Formula; Space group; System; Method; Remark; Electron work function [eV]; measured
CoNiO4; P2/m; atomically thin sheet, 2-layer; PBEsol; -; 7.65; -
Co3Si; P63/mmc; (0001) surface, t_film = 7.8 Å; PBEsol; -; 5.02; -
FeAl; Pm-3m; (110) surface, 8.2 Å film; optB86b-vdW; -; 4.70; -
Zr2Sn2SSe7; Cm; sheet, 2 layers; r2SCAN+rVV10; -; 6.14; -
CuSe; P4/nmm; atomically thin sheet, 2-layer; PBE+D3; -; 5.34; -
BaAl4; -; (100) thin film, ~9 Å thick; r2SCAN+D3(BJ); -; 3.52; -
TiSe; Pnma; (001) surface, 9.4 Å film; LDA; -; 4.14; -
ordered GeS1.5Se0.5; -; P_{S} center (site 1 of 3) in a sheet, P doping level: 5.56%; PBEsol; doubtful; 5.80; -
ordered NiGe0.5Si0.5; Pmn21; (010) surface, t_film = 16.0 Å; PBE; -; 4.63; -
ZrTiInN; P-6m2; (11-20) surface, 4.8 Å film; r²SCAN; -; 3.63; -
Ti3WCN; Imm2; (010) surface, t_film = 6.4 Å; r2SCAN+SOC; -; 3.62; -
ThCoSi3; I4mm; (100) surface, 8.3 Å film; r²SCAN; -; 3.85; -
AuCuIn4; I422; (100) surface, t_film = 10.2 Å; PBEsol; -; 4.09; -
TiNbO4; I-4m2; (100) surface, t_film = 7.8 Å; LDA; -; 4.15; -
nisbite (NiSb2); -; (010) surface, t_film = 15.7 Å; PBEsol; -; 4.51; -
Ni2Si; Fm-3m; (110) surface, t_film = 13.2 Å; PBEsol; -; 4.95; Ni2Si (Pnma): work function = 4.9 eV
InAlNSb; P3m1; (11-20) surface, t_film = 5.8 Å; PBEsol; -; 4.77; -
NbAs; I41md; (100) surface, t_film = 6.9 Å; LDA; -; 4.81; -
NiCuAl2; P4/mmm; (110) surface, t_film = 6.1 Å; PBEsol; -; 4.71; -
V3B2; P4/mbm; (100) surface, t_film = 8.5 Å; LDA; -; 4.48; -
AlCu; -; (110) film, about 8 Å thick; MS2; -; 4.58; -
rock-salt HfC; Fm-3m; (110) surface, 6.5 Å film; PBE; -; 3.32; HfC (Fm-3m): work function = 4.63 eV
PtNiAl2; Pmn21; (100) surface, 6.2 Å film; LDA; -; 4.75; -
CaFeCoP2; I-4m2; (100) surface, 3.8 Å film; PBE; doubtful; 4.11; -
Ti2NbN3; I4/mmm; (001) surface, t_film = 6.5 Å; PBEsol; -; 3.09; -
PtSn4; Ccce; (001) surface, 6.4 Å film; PBE; -; 4.08; PtSn4 (orthorhombic PtSn4, Ccce): work function = 4.7 eV (film, (010) face, photoemission secondary electron cut-off)
rocksalt PbSe; -; (110) surface, t_film = 6.6 Å; HSE06; -; 4.54; -
AgCu2Sn; P21/m; (010) surface, t_film = 4.5 Å; revPBE; -; 4.16; -
WMo2CrN4; P-3m1; (11-20) surface, 7.0 Å film; PBE; doubtful; 4.25; -
Ti2HfCN2; Imm2; (010) surface, t_film = 4.3 Å; PBEsol; -; 2.81; -
IrO2; Pa-3; (110) surface, t_film = 5.2 Å; PBEsol; doubtful: the cells may differ in a second way, such as a distortion that only some of them made, so their differences needn't come from the stated change; 5.51; -
PtPd2Ni3Si3; Amm2; (010) surface, t_film = 15.7 Å; PBEsol; -; 4.84; -